MoSeTe in No. 164, two-dimensional structure, 1 layer / HSE06@PBE (remark: doubtful) / ionization potential 4.91 eV
WMoO4 in Cm, sheet, 2 layers / DFT-PBE / ionization potential 6.37 eV
α-SnSe in Pnma, sheet, 3 layers / DFT (LDA) / ionization potential 4.62 eV; vs measured: SnSe (orthorhombic (GeS-type, Pnma)): ionisation energy = 4.92 eV ((100) face, XPS secondary cut-off)
In2S3 (diindium trisulfide) in No. 148, (11-20) slab, 9.7 Å film / DFT-r2SCAN / ionization potential 6.83 eV
Sb2Te3 in R-3m, sheet, 1 layer / r2SCAN+D3(BJ) / ionization potential 5.02 eV
WSBr(0 0 1) surface in No. 216, 15.1 Å film / PW91 / ionization potential 4.67 eV
GaAl2As3(0 1 0) surface in No. 44, 18.3 Å film / DFT (LDA) / ionization potential 5.32 eV
BiSbSe2I2 in No. 11, two-dimensional structure, 1 layer / HSEsol / ionization potential 6.36 eV
WSeTe in No. 186, two-dimensional structure, 2 layers / r2SCAN+rVV10 (remark: doubtful) / ionization potential 5.54 eV
WSSe in R3m, sheet, 3 layers / HSE06@PBE (remark: doubtful) / ionization potential 5.80 eV
HfTiO4 (hafnium titanate) in No. 11, (0 1 0) slab, 7.7 Å film / DFT-r2SCAN / ionization potential 7.77 eV
BaSr2O3 in P-3m1, (10-10) surface, 9.6 Å film / DFT-PBE / ionization potential 2.56 eV
Ga2NAs in P3m1, (11-20) surface, 7.1 Å film / DFT-PBEsol / ionization potential 4.98 eV
Pb5S4Se in C2/m, (100) surface, 12.3 Å film / DFT-r2SCAN / ionization potential 4.97 eV
HfSSe in No. 156, two-dimensional structure, 3 layers / HSE06@PBE (remark: doubtful: the k-mesh, or the interpolation on it, may be too coarse) / ionization potential 6.12 eV
Ta2O5 (ditantalum pentoxide) in No. 65, (0 1 0) slab, 19.7 Å film / DFT-PBE / ionization potential 5.61 eV
zircon-type bismuth vanadium tetraoxide(1 1 0) surface, 5.2 Å film / r2SCAN+rVV10 / ionization potential 8.04 eV
corundum-type diindium trioxide(0001) surface, 9.7 Å film / HSE06@PBE / ionization potential 7.72 eV; vs measured: In2O3 (Ia-3): ionisation energy = 8.15 eV
MgZnO2(11-20) surface in No. 160, 8.0 Å film / AM05 / ionization potential 5.25 eV
In2NAs(11-20) surface in No. 156, 7.7 Å film / PBE+D3(BJ) / ionization potential 4.88 eV
SnHgSe2 in No. 8, two-dimensional structure, 1 layer / PBE+D3 (remark: doubtful) / ionization potential 5.53 eV
GeSe (germanium(II) selenide), two-dimensional structure / DFT (LDA) / ionization potential 4.40 eV
Rb4IrAuC4 in P-3m1, (11-20) surface, 8.3 Å film / HSE06@PBE (remark: doubtful: the k-mesh, or the interpolation on it, may be too coarse) / ionization potential 2.68 eV
α-rubidium tetrafluoroaluminate(1 0 0) surface in No. 127, 5.2 Å film / DFT-r2SCAN / ionization potential 7.88 eV